Simulation summary

CuGePSe(11-20) slab in R3m, 5.8-Å-thick slab
functional: DFT (r2SCAN)
work function: 5.42 eV

TaNb3Mo in P-1
functional: MACE-MPA-0 (machine-learned potential)
atomic volume: 17.7 Å^3/atom

TaV₂Ni₆Zn₃ in Cmmm
functional: DFT-PBEsol
N(E) within ~0.4 eV of E_F: 0.649 states/eV per atom
G_Hill: 87.23 GPa
Hill-averaged Young's modulus: 227.9 GPa
ω_max(Γ) of the simulation cell: 288.7 cm⁻¹
energy of mixing ΔE_mix (reference states: VNi₂Zn and TaNi₂Zn, both in space group P4/mmm): -7.688 meV/atom
isotropic Poisson ratio (VRH): 0.306

VPtSSe3 in Cm, sheet, 2 layers
functional: r²SCAN+D3(BJ)
net magnetic moment μ: 0.17 μ_B/atom

H4Hg2N2BrCl in Pmm2
functional: HSE06+D3
B_0: 32 GPa

In in I4/mmm
functional: optPBE-vdW
N(E) within ~0.4 eV of E_F: 0.465 states/eV per atom

pyrite-type ZnO₂(110) slab, 3.4-Å-thick slab
functional: DFT (r2SCAN)
calculated energy band gap: 2.12 eV
observed: ZnO2 (Pa-3): band gap = 4.5 eV (nanostructure, optical measurement)

AlB2-type YB₂, K at the Y position, 1 out of 8
functional: r²SCAN+SOC
substitution energy: 5.29 eV

AgCuNiSn in Ama2
functional: DFT-PBEsol
E_form: -0.02 eV/atom

Pt₄S₄Se₃Te in Pm, Cl at the S position (site 3 of 4), 1 out of 8
functional: HSE06+D3(BJ)
substitution energy: 0.96 eV

Sr2Ni3 in Immm, (100) surface, 6.3 Å film
functional: DFT-PBEsol
work function: 2.84 eV

Sn₈Ge₃Si₅ in Pm, As at the Si position (site 3 of 5), 1 out of 10
functional: DFT (r2SCAN)
N(E) within ~0.4 eV of E_F: 0.137 states/eV per atom